Computed values

Formula & Space group & System & Theory & Calculated E_gap [eV] & measured \\
\hline
La3Y3Zn3AlIn2 & Imm2 & - & DFT-r2SCAN & 0.00 & - \\
Hf2V2CN3 & Cmmm & - & DFT-HSE06 & 0.00 & - \\
tetragonal zinc silicon nitride & I-42d, no. 122 & +2% biaxial strain in the (110) plane & r2SCAN0 & 5.58 & - \\
ZrAuAl & P63/mmc & -1.5% uniaxial strain along [11-20] & DFT-HSE06 & 0.00 & - \\
trigonal RbGaAsH & P3m1, no. 156 & on the lattice of RbAlAsH & PBEsol+D3 & 0.87 & - \\
orthorhombic MgSn3O4 & Cmcm, no. 63 & on the lattice of MgZn3O4 & DFT-PBEsol & 0.00 & - \\
trigonal yttrium hypocarbide & P-3m1, no. 164 & - & DFT-HSE06 & 0.00 & Y2C (R-3m): band gap 0 eV (metallic, no gap) \\
orthorhombic SrIrGe3 & Fmm2, no. 42 & - & r2SCAN+SOC & 0.00 & - \\
orthorhombic In6P5Sb & C222, no. 21 & on the lattice of In6P5As & HISS & 1.45 & In6P5Sb (alloy, F-43m): band gap 1.03 eV (film, 10 K, fit to optical absorption spectrum) \\
tetragonal BaCu2O2 & I4_1/amd, no. 141 & at 3 GPa & DFT-HSE06 & 2.72 & - \\
rhombohedral CdZn2In2O6 & R3m, no. 160 & -3% biaxial strain in the (11-20) plane & DFT-HSE06 & 2.09 & - \\
hexagonal lanthanum gallium oxide & P6_3/mmc, no. 194 & - & DFT-HSE06 & 4.31 & LaGaO3 (orthorhombic perovskite, Pnma): band gap 4.4 eV \\
Zn6S5Se & C222 & - & M06-HF & 8.21 & - \\
monoclinic Na2AcYTe2S2 & P2/m, no. 10 & - & MS0 & 1.98 & - \\
cubic potassium hexafluorophosphate & Fm-3m, no. 225 & - & TPSSh & 8.87 & - \\
BaAlAu2Zn & I-4m2 & on the lattice of BaMgAu2Zn & HSE12s+SOC & 0.00 & - \\
K2TaBiO6 & Fm-3m & - & DD-RSH-CAM & 3.35 & - \\
trigonal Ti2CuAl3 & P3m1, no. 156 & - & DFT-HSE06 & 0.00 & - \\
rhombohedral barium carbonate & R32, no. 155 & - & WC & 4.30 & - \\
trigonal SrGaAs & P3m1, no. 156 & on the lattice of SrGaSb & BEEF-vdW & 0.74 & - \\
orthorhombic AlBAsSb & Pmm2, no. 25 & -1% biaxial strain in the (001) plane & DFT-r2SCAN & 0.00 & - \\
orthorhombic MoGaO4 & Cmmm, no. 65 & - & DFT-HSE06 & 0.00 & - \\
LaZnAl3 & I-4m2 & on the lattice of LaZnGa3 & DFT-HSE06 & 0.00 & - \\
BN & Fm-3m & - & GW (G₀W₀@HSE06) & 2.22 & BN (h-BN, P63/mmc): band gap 6.1 eV \\
Si7C & P-4m2 & - & GFN1-xTB (tight binding) & 0.00 & - \\
tetragonal LiCd2GaTe4 & I-42m, no. 121 & - & SCAN+rVV10 & 1.57 & - \\
Ta2Si & P4/nmm & - & DFT-HSE06 & 0.00 & Ta2Si (I4/mcm): band gap 0 eV (metallic, no gap) \\
hexagonal LaPt4Ag & P-6m2, no. 187 & - & DFT-r2SCAN & 0.00 & - \\
tetragonal Al5As4Sb & I-4, no. 82 & -0.8% uniaxial strain along [001] & DFT-HSE06 & 1.94 & - \\
Mo2SeTe3 & Pm & - & DFT (LDA) & 0.00 & - \\
ScAlN2 & P-4m2 & at 2 GPa & r2SCANh & 3.21 & - \\
hexagonal Re9C2N & P-62m, no. 189 & - & DFT-HSE06 & 0.00 & - \\